DFT (PBEsol) run on AuCoGeSi (Pmn2₁), under biaxial strain of -3.6% in the (010) plane finished: unit cell dimension a = 3.443 Å, b = 5.733 Å, unit-cell parameter c = 5.764 Å, density = 10.41 g/cc, avg. NN distance rNN = 2.357 Å, shortest Au nearest-neighbour distance = 2.373 Å
r2SCAN meta-GGA run on Hf2Ti3N5 (C2/m) finished: unit cell dimension a = 9.761 Å, b = 4.373 Å, unit-cell parameter c = 6.902 Å, density = 9.089 g/cc, avg. NN distance rNN = 2.145 Å, angle β between the conventional lattice vectors a and c = 135.0 °
DFT (PBE) run on Ta-Zn compound TaZn₂ (P6₃/mmc), under biaxial strain of -1% in the (0001) plane finished: unit cell dimension a = 5.010 Å, unit-cell parameter c = 8.161 Å, density = 11.67 g/cc, avg. NN distance rNN = 2.603 Å, shortest Ta nearest-neighbour distance = 2.913 Å, distance from Ta to its farthest first-shell neighbor = 3.097 Å; vs measured: unstrained TaZn2 (MgZn2 type (C14), P63/mmc): a = 5.07, c = 8.21 Å
DFT (PBEsol) run on Ga3P2N (Cmc21), +0.8% uniaxial strain along [001] finished: unit cell dimension a = 10.85 Å, b = 6.225 Å, unit-cell parameter c = 5.953 Å, density = 4.712 g/cc, avg. NN distance rNN = 2.098 Å, shortest Ga nearest-neighbour distance = 1.968 Å
DFT (PBEsol) run on FeB-type HfSi (Pnma) finished: unit cell dimension a = 6.840 Å, b = 3.766 Å, unit-cell parameter c = 5.210 Å, density = 10.22 g/cc, avg. NN distance rNN = 2.573 Å, smallest separation between any hafnium atom and another atom = 2.690 Å; vs measured: a = 6.889, b = 3.772, c = 5.223 Å (diffraction, on the paper's own axes), density 10.27 g/cm³ (FeB type)
DFT (PBE) run on CNNbV (P3m1), under biaxial strain of +1.5% in the (112̄0) plane finished: unit cell dimension a = 2.975 Å, unit-cell parameter c = 5.349 Å, density = 6.965 g/cc, avg. NN distance rNN = 2.128 Å, shortest Nb nearest-neighbour distance = 2.196 Å, distance from Nb to its farthest first-shell neighbor = 2.235 Å
PBE+U run on RbMnGaF₆ (rubidium manganese gallium fluoride) (Imma) finished: unit cell dimension a = 7.474 Å, b = 7.551 Å, unit-cell parameter c = 10.57 Å
DFT (PBEsol) run on NiCu2Zn (P4/mmm), +1% biaxial strain in the (001) plane finished: unit cell dimension a = 3.578 Å, unit-cell parameter c = 3.602 Å, density = 9.047 g/cc, avg. NN distance rNN = 2.530 Å, shortest Cu nearest-neighbour distance = 2.530 Å, distance from Cu to its farthest first-shell neighbor = 2.538 Å; vs measured: unstrained NiCu2Zn (P4/mmm): a = 3.635, c = 3.635 Å (diffraction)
PBE+U run on LiCa₃VO₆ (lithium calcium vanadium oxide) (R3̄c) finished: unit cell dimension a = 9.208 Å, unit-cell parameter c = 10.67 Å
DFT (PBE) run on Zr₃Co₃C₅ (zirconium cobalt carbide) (P6₃/mmc) finished: unit cell dimension a = 3.279 Å, unit-cell parameter c = 26.46 Å
DFT (PBEsol) run on alpha-quartz BeF2 (P3121) finished: unit cell dimension a = 4.745 Å, unit-cell parameter c = 5.197 Å, density = 2.311 g/cc, avg. NN distance rNN = 1.552 Å, shortest Be nearest-neighbour distance = 1.552 Å, distance from Be to its farthest first-shell neighbor = 1.556 Å; vs measured: a = 4.733, c = 5.179 Å (α-quartz type); BeF2 (amorphous): density 1.98 g/cm³
DFT (PBEsol) run on Pr-Sc-Ag-Zn compound PrScAgZn (P4mm) finished: unit cell dimension a = 3.329 Å, unit-cell parameter c = 7.498 Å, density = 7.177 g/cc, avg. NN distance rNN = 2.914 Å
DFT (PBEsol) run on ordered Sc₀.₅Al₀.₂₅In₀.₂₅N (Pmm2) finished: unit cell dimension a = 3.138 Å, b = 4.472 Å, unit-cell parameter c = 6.223 Å, density = 5.471 g/cc, avg. NN distance rNN = 2.168 Å
DFT (PBEsol) run on Zn₃WN₄ (zinc tungsten nitride) (Pmn2₁), under biaxial strain of -3.6% in the (100) plane finished: unit cell dimension a = 6.734 Å, b = 5.418 Å, unit-cell parameter c = 5.115 Å, density = 7.759 g/cc, avg. NN distance rNN = 1.914 Å, shortest W nearest-neighbour distance = 1.854 Å; vs measured: Zn3WN4 (Pmn21): a = 6.56, b = 5.681, c = 5.324 Å (synchrotron powder XRD, on the paper's own axes)
DFT-LDA run on PtPdNi₂Si₂ (platinum palladium nickel silicide) (P3m1) finished: unit cell dimension a = 3.853 Å, unit-cell parameter c = 5.970 Å, density = 10.28 g/cc, avg. NN distance rNN = 2.301 Å
DFT (PBE) run on Fe-Co-Ni compound Fe₅Co₃Ni₂ (Cmmm) finished: unit cell dimension a = 3.845 Å, b = 19.19 Å, unit-cell parameter c = 3.117 Å, density = 8.281 g/cc, avg. NN distance rNN = 2.457 Å
r2SCAN meta-GGA run on Cu₂CdSnO₄ (copper cadmium tin oxide) (P3̄m1), under biaxial strain of +0.8% in the (112̄0) plane finished: unit cell dimension a = 3.422 Å, unit-cell parameter c = 11.64 Å, density = 5.993 g/cc, avg. NN distance rNN = 1.912 Å, shortest Sn nearest-neighbour distance = 2.205 Å, distance from Sn to its farthest first-shell neighbor = 2.220 Å
DFT (PBEsol) run on La₂YLuO₆ (lanthanum yttrium lutetium oxide) (P3m1) finished: unit cell dimension a = 3.755 Å, unit-cell parameter c = 11.76 Å, density = 7.373 g/cc, avg. NN distance rNN = 2.281 Å
DFT-LDA run on SrTiO2Se (Pmm2), at 5 GPa finished: unit cell dimension a = 3.814 Å, b = 4.744 Å, unit-cell parameter c = 4.306 Å, density = 5.253 g/cc, avg. NN distance rNN = 2.136 Å, shortest O nearest-neighbour distance = 1.732 Å
DFT (PBE) run on ordered Mg₀.₂₅Cd₀.₅Zn₀.₂₅Te (Cm), -1% strain applied along the [001] axis finished: unit cell dimension a = 15.23 Å, b = 4.601 Å, unit-cell parameter c = 7.871 Å, density = 5.045 g/cc, avg. NN distance rNN = 2.760 Å, shortest Zn nearest-neighbour distance = 2.682 Å
DFT (PBE) run on bunsenite (NiO) (remark: doubtful) finished: unit cell dimension a = 4.161 Å, density = 6.887 g/cc, avg. NN distance rNN = 2.080 Å; vs measured: a = 4.18 Å (NaCl type, phase in directionally solidified NiO-Gd2O3 eutectic, X-ray diffraction), density 6.7 g/cm³ (approximate)
DFT (PBEsol) run on Rb-Li-La compound RbLi₄La (P6/mmm), -2% strain applied along the [0001] axis finished: unit cell dimension a = 5.241 Å, unit-cell parameter c = 8.680 Å, density = 2.028 g/cc, avg. NN distance rNN = 3.271 Å, shortest La nearest-neighbour distance = 3.393 Å, distance from La to its farthest first-shell neighbor = 3.393 Å
DFT (PBEsol) run on BaBrI (F4̄3m), at p = 4 GPa finished: unit cell dimension a = 7.611 Å, density = 5.185 g/cc, avg. NN distance rNN = 3.296 Å, average distance from the Ba site to its 8 nearest neighbors = 3.296 Å; vs measured: BaBrI (Pnma): density 5.2 g/cm³ (single crystal, Eu-doped)
DFT (PBEsol) run on ordered Cd₀.₅Hg₀.₅Se (P4̄m2) finished: unit cell dimension a = 4.322 Å, unit-cell parameter c = 6.086 Å, density = 6.880 g/cc, avg. NN distance rNN = 2.638 Å
DFT (PBE) run on ordered Cd₀.₅Zn₀.₅Te (R3m), under biaxial strain of -1% in the (0001) plane finished: unit cell dimension a = 4.471 Å, unit-cell parameter c = 22.42 Å, density = 5.556 g/cc, avg. NN distance rNN = 2.717 Å, shortest Zn nearest-neighbour distance = 2.672 Å, distance from Zn to its farthest first-shell neighbor = 2.715 Å
DFT (PBEsol) run on Ta₅NbN₆ (tantalum niobium nitride) (P6̄), +1.2% strain applied along the [112̄0] axis finished: unit cell dimension a = 5.185 Å, unit-cell parameter c = 5.784 Å, density = 13.23 g/cc, avg. NN distance rNN = 2.079 Å, shortest N nearest-neighbour distance = 2.038 Å, distance from N to its farthest first-shell neighbor = 2.172 Å
r²SCAN+rVV10 run on ordered W₀.₂₅Mo₀.₇₅Te₂ (Imm2), at p = 6 GPa finished: unit cell dimension a = 3.461 Å, b = 26.75 Å, unit-cell parameter c = 5.995 Å, density = 8.928 g/cc, avg. NN distance rNN = 2.694 Å, shortest W nearest-neighbour distance = 2.696 Å
DFT (PBE) run on K₂VPbAs₂ (potassium vanadium lead arsenide) (Ibam) finished: unit cell dimension a = 7.622 Å, b = 15.23 Å, unit-cell parameter c = 6.276 Å
DFT (PBEsol) run on SnBi₂Te₄ (tin bismuth telluride), freestanding sheet finished: unit cell dimension a = 4.377 Å, avg. NN distance rNN = 3.082 Å, separation of the outermost nuclei along the surface normal = 11.16 Å
rev-vdW-DF2 run on Ga₂Ge₂Te₅ (P3̄m1) finished: unit cell dimension a = 4.125 Å, unit-cell parameter c = 16.59 Å, density = 6.267 g/cc, avg. NN distance rNN = 2.833 Å
DFT-LDA run on WC-type NNb, -0.5% strain applied along the [0001] axis finished: unit cell dimension a = 2.922 Å, unit-cell parameter c = 2.826 Å, density = 8.498 g/cc, avg. NN distance rNN = 2.200 Å, shortest Nb nearest-neighbour distance = 2.200 Å, distance from Nb to its farthest first-shell neighbor = 2.200 Å; vs measured: unstrained NNb (P-6m2): a = 2.94, c = 2.79 Å (diffraction); unstrained NNb (fcc, Fm-3m): density 8.4 g/cm³ (298 K)
DFT (PBEsol) run on InGaP2 (P3m1) finished: unit cell dimension a = 3.986 Å, unit-cell parameter c = 13.19 Å, density = 4.510 g/cc, avg. NN distance rNN = 2.419 Å